Simulation summary

GeSbS (C2/m); r²SCAN+rVV10; volume 25.9 Å³/atom
BaPdSc2Se4 (Cmcm); r2SCAN; volume 23.9 Å³/atom
KNa₂Hg₄ (I4/mmm); r2SCAN; volume 28.0 Å³/atom
V₃CrFe₂ (Cmmm); r2SCAN; volume 12.8 Å³/atom
NdIr₄B₄ (P4₂/n); r2SCAN; volume 12.9 Å³/atom; vs experiment: volume = 12.81 Å³/atom (diffraction)
NdPt2B (P6222); r2SCAN; volume 17.2 Å³/atom; vs experiment: volume = 16.73 Å³/atom (diffraction)
Ti3Au2Al (P4/mmm); r2SCAN; volume 16.7 Å³/atom
VCoB2 (Pnma); r2SCAN; volume 8.5 Å³/atom
TaVW (Imma); r2SCAN; volume 16.1 Å³/atom
Pd₅Pt₆Zn (Immm); r2SCAN; volume 14.9 Å³/atom
LaCr6S8 (R-3); r2SCAN; volume 18.5 Å³/atom
γ-NaAsSe₂; r²SCAN+rVV10; volume 25.5 Å³/atom; vs experiment: volume = 25.47 Å³/atom (100 K, diffraction)